First-principles data

At the RPBE level, the (101) surface of SrCo2As2 (I4/mmm) (3.8 Å film) shows a maximum atom-resolved spin moment of 0.890 μ_B.
At the DFT-r2SCAN level, a neutral vacancy on the magnesium sublattice in rutile magnesium fluoride (P42/mnm) (24-atom simulation cell) (remark: doubtful: the cell, or its vacuum, may be too small for this result) shows a maximum atom-resolved spin moment of 0.464 μ_B.
According to DFT-PBE, the neutral hydrogen interstitial in double perovskite Ba2NaO6Os (30-atom simulation cell) has a maximum atom-resolved spin moment of 0.557 μ_B.
According to DFT (LDA), Li16BC15 (Fmm2) has a maximum atom-resolved spin moment of 0.138 μ_B.
According to HSEsol, a neutral vacancy on the titanium sublattice (site 2 of 3) in O8Ti3Zr (Pm) (24-atom simulation cell) (remark: doubtful: differences from other cells or methods may come from unequal k-meshes, smearings or other settings) has a maximum atom-resolved spin moment of 0.982 μ_B.
According to PBEsol+U, the ilmenite nickel titanate(0001) surface (R-3) (9.2 Å thick) has a maximum atom-resolved spin moment of 1.725 μ_B.
At the DFT-PBE level, Ni2SiO4 (Fd-3m) shows a maximum atom-resolved spin moment of 1.608 μ_B. Experimentally, Ni2SiO4 (Pnma) has an ordered moment of 2.03 μB (for Ni, 2 K, neutron powder diffraction).
At the HSE03 level, a (100)-oriented film of AlLi2O4V (slab thickness of about 10 Å, surface indexed in the ordered cell) shows a maximum atom-resolved spin moment of 1.471 μ_B.
At the PBE+D2 level, BrClNi (R3m) shows a maximum atom-resolved spin moment of 1.429 μ_B.
According to vdW-DF-cx, Cl2NiO2Sn (Pmm2) has a maximum atom-resolved spin moment of 1.523 μ_B.
According to DFT-r2SCAN, Cs2ReCl6 (Fm-3m) has a maximum atom-resolved spin moment of 2.485 μ_B.
According to DFT-PBE, Cu2FeSnS4 (Fmm2) has a maximum atom-resolved spin moment of 3.099 μ_B.
At the PBE+D3(BJ) level, a freestanding sheet of CrMn2O6 (Cmce) (1 layer thick) shows a maximum atom-resolved spin moment of 2.808 μ_B.
According to PBE+D3(BJ), a neutral Zn-on-Cu antisite in CuZnCl4 (P-4m2) (24-atom cell) has a maximum atom-resolved spin moment of 0.499 μ_B.
According to WC, Ca2MnO6Ti (P4/mmm) has a maximum atom-resolved spin moment of 2.534 μ_B.
According to revPBE, a (111) film of Au (about 9 Å thick, with Mo for the outermost Au) has a maximum atom-resolved spin moment of 0.000 μ_B.
At the DFT-PBE level, Au substituting for Cd in wurtzite CdS (P63mc) (under -0.8% of biaxial strain in the (0001) plane, 1 in 18) shows a maximum atom-resolved spin moment of 0.226 μ_B.
According to DFT-r2SCAN, Bi substituting for Sn in Pb2SnO4 (P42/mbc) (1 in 4) has a maximum atom-resolved spin moment of 0.132 μ_B.
At the DFT (LDA) level, AsCeS (P4/nmm) shows a maximum atom-resolved spin moment of 0.570 μ_B.
At the DFT-r2SCAN level, bismuth substituting for sulfur (site 1 of 4) in MoS8W3 (P-6m2) (site fraction 1/24) shows a maximum atom-resolved spin moment of 0.172 μ_B.
According to DFT-r2SCAN, In2MnO4 (I41/amd) has a maximum atom-resolved spin moment of 4.084 μ_B.
At the DFT-PBEsol level, a neutral vacancy on the tungsten sublattice in a sheet of tungsten ditelluride (WTe2) (36-atom simulation cell) shows a maximum atom-resolved spin moment of 0.093 μ_B.
At the DFT-PBEsol level, CoMoSi (F-43m) shows a maximum atom-resolved spin moment of 0.296 μ_B.
At the DFT-HSE06 level, a (11-20)-oriented film of tantalum nitride (TaN) (roughly 10 Å in thickness, outermost Ta sites occupied by V) shows a maximum atom-resolved spin moment of 1.458 μ_B.